| formula | symmetry | system | measured | theory | remark | result |
|---|---|---|---|---|---|---|
| Hf2Zr2Se5S3 | - | sheet | - | PET-OMAD-S (machine-learned potential) | - | E_form -1.42 eV/atom |
| CsTiBr3 | P63/mmc | - | - | PET-OMat-S (machine-learned potential) | - | E_form -1.54 eV/atom |
| orthorhombic NiGe | Pnma | (010) surface, 5.2 Å film | - | PBEsol | - | average nearest-neighbour interatomic distance 2.311 Å; extent of the slab's atomic coordinates along the surface normal 3.361 Å; separation of the closest pair of atoms 2.308 Å |
| fluorite-type Al2Cu | - | neutral V_Cu, 48-atom cell, Cu-rich | - | r²SCAN | - | E_f 1.69 eV |
| InBPSb | #156 | (11-20) surface, 5.9 Å film | - | PBE | - | average nearest-neighbour interatomic distance 2.159 Å; extent of the slab's atomic coordinates along the surface normal 4.338 Å; separation of the closest pair of atoms 1.861 Å |
| ordered Ga0.2Al0.8As0.8Sb0.2 | #160 | - | - | PBE | - | G_VRH 36.78 GPa; E_VRH 91.89 GPa; elastic stiffness coefficient c11 115.9 GPa; elastic stiffness coefficient c12 35.80 GPa; elastic stiffness coefficient c13 29.99 GPa |
| ordered GeS0.25Se0.25Te0.5 | #25 | - | - | PBE | - | cell volume per atom 25.0 A^3/atom |
| TaW | - | (010)-oriented film, about 9 Å thick ({110} on the underlying cubic axes) | - | PBE | - | density of states N(E) averaged over approximately EF ± 0.2 eV 0.794 states/eV per atom |
| InAl2N3 | #156 | Si_Al (site 2 of 4), 1 in 12 | - | PBEsol | doubtful | net spin magnetic moment per cell 0.107 μ_B; maximum local spin moment 0.006 μ_B |
| ordered Si0.5Sn0.5 | #156 | (11-20) surface, 4.3 Å film, hydrogen-capped | - | PBE | - | ionization potential (IP) 5.04 eV |
| ordered MoS0.25Se0.75Te | #6 | neutral V_Se (site 3 of 3), 24-atom cell, from the pure elements | - | MACE-MPA-0 (machine-learned potential) | doubtful: it includes the strain energy of another functional's geometry | E_f 2.76 eV |
| rock-salt barium monoselenide | #225 | (110) surface, 9.3 Å film | BaSe (cubic, Fm-3m): ionisation energy = 4.7 eV (298 K, photoelectric threshold) | r²SCAN | - | ionization potential (IP) 4.10 eV |
| ordered In0.5Ga0.5P0.5Sb0.5 | #8 | - | - | WC | - | calculated band gap 0.00 eV |
| Al2Ni | #164 | (11-20) surface, 8.3 Å film | - | EAM (force field) | - | surface energy σ 1.43 J m-2 |
| PtNiSi2 | Pmc21 | (010) surface, 11.7 Å film | - | PBEsol | - | E_vac − EF 4.68 eV |
| Pb2ZrTaO6 | #123 | N_O (next to 2 Ta), 16.7% N | - | r²SCAN | - | density of states N(E) averaged over approximately EF ± 0.4 eV 0.000 states/eV per atom |
| Ba2LaCu3O6 | P4/mmm | neutral Ba vacancy, 24-atom cell | - | AM05 | - | density of states N(E) averaged over approximately EF ± 0.4 eV 0.520 states/eV per atom |
| ordered W0.5Mo0.5S2 | #187 | neutral Mo_S (next to 3 Mo), 24-atom cell | - | PBE | - | net spin magnetic moment per cell 2 μ_B; maximum local spin moment 2.282 μ_B |
| V2MnFe | #123 | neutral v_Mn, 32-atom cell, from the pure elements | - | MACE-MPA-0 (machine-learned potential) | - | E_f 2.51 eV |
| CsAg3S2 | #12 | (100) surface, 14.6 Å film | - | r²SCAN | - | surface energy σ 0.44 J m-2 |
| SrAuSi3 | #107 | (100) surface, 4.4 Å film | - | BLYP | doubtful: it includes the strain energy of another functional's geometry | surface energy σ 0.27 J m-2 |
| AlGaP2 | Pmmn | (001) surface, 21.6 Å film | - | PBEsol | - | E_vac − EF 4.95 eV |
| hexagonal YH3O3 | - | - | a = 6.261, c = 3.544 Å, density = 3.81 g/cm³ (hexagonal) | PBEsol | - | unit-cell parameter a 6.227 Å; unit-cell parameter c 3.490 Å; mass density 3.965 g cm⁻³; average nearest-neighbour interatomic distance 1.180 Å; average distance between Y and its 15 nearest neighbours 2.532 Å |
| Fe2Co3Ni3 | P-4m2 | - | - | SevenNet-l3i5 (machine-learned potential) | - | E_form -0.05 eV/atom |
| CaWO4 (calcium wolframate) | #88 | - | volume = 13.02 Å³/atom (298 K, diffraction) | PET-OMat-S+D3(BJ) (machine-learned potential) | - | cell volume per atom 13.2 A^3/atom |
| ordered YPtSn0.5Ge0.5 | #115 | - | - | r²SCAN | - | density of states N(E) averaged over approximately EF ± 0.4 eV 0.869 states/eV per atom; YPtSn–YPtGe mixing energy (F-43m endmembers as reference) 13.32 meV per atom |
| SrMg2 | #194 | neutral V_Mg (site 1 of 2), 36-atom cell, Mg-rich | - | MACE-MPA-0 (machine-learned potential) | - | E_f 0.88 eV |
| Ti2STe2Se | - | sheet | - | PET-MAD-S 1.6 (machine-learned potential) | doubtful: the cell and its end members may not have kept one structure | mixing enthalpy ΔH_mix with respect to Ti2SSe3 and Ti2STe3 in the same 2D structure 0.505 meV per atom |
| GaSe | P63/mmc | (11-20) surface, 3.8 Å film | GaSe (P-6m2): work function = 5.2 eV (ultraviolet photoemission in ultrahigh vacuum) | PBE+SOC | - | E_vac − EF 4.47 eV |
| Hf4P2SeS3Cl2 | - | two-dimensional (2D) nanosheet | - | r2SCAN+rVV10 | doubtful | conduction band minimum below the vacuum level 5.13 eV |
| LiCuBr2 | #31 | (100) surface, 8.0 Å film | - | HSEsol | - | calculated direct band gap 3.697 eV |
| SrTiO2Se | #99 | neutral Ti_Sr, 30-atom cell, from the pure elements | - | SevenNet-0 (machine-learned potential) | - | E_f 0.67 eV |